- Hf2AuCuSi4 (P-4m2), -0.8% biaxial strain in the (110) plane: PET-MAD-S 1.6 (machine-learned potential) average volume per atom 15.7 Å³ per atom
- tetragonal Ba3 Hf1 O9 Sn2 (P4/mmm): DFT (r2SCAN) density ρ 7.555 g/cm^3, avg. NN distance r_NN 2.240 Å, unit-cell edge length a 4.151 Å, c lattice constant 12.40 Å, ⟨d_NN⟩ (Sn site, 6-fold coordination) 2.071 Å
- tetragonal ordered Ge2.5Si0.5N4 (I-4), (001) in-plane biaxial strain of +2%: DFT (r2SCAN) strain along the (001) plane normal -2.129 %
- orthorhombic H1 In1 O2 (Pmn21), (001) in-plane biaxial strain of -1.2%: DFT (PBE) unit-cell edge length a 3.297 Å, cell length b 4.587 Å, c lattice constant 5.426 Å, density ρ 5.983 g/cm^3, avg. NN distance r_NN 1.439 Å, shortest H nearest-neighbour distance 1.048 Å; vs experiment: H1 In1 O2 (Pmn21): a = 3.27, b = 4.56, c = 5.26 Å (diffraction, on the paper's own axes); unstrained H1 In1 O2 (Pmn21): density = 6.25 g/cm³ (X-ray density)